Computed values

compound  symmetry  system  method  remark  volume per atom [Å³ per atom]  observed
ZrO2  P42/nmc  -  rigid-ion Morse (force field)  doubtful  11.0  volume = 11.13 Å³/atom (diffraction)
orthorhombic YNi2SiGe  Pma2  superlattice, 2/2 stacking  r2SCAN+rVV10  -  15.1  -
orthorhombic BaCoRhAsP  C222  superlattice, 1/1 stacking  r2SCAN  -  19.6  -
orthorhombic PdAuSn8  C222  superlattice, 1/1 stacking  r2SCAN  -  24.8  -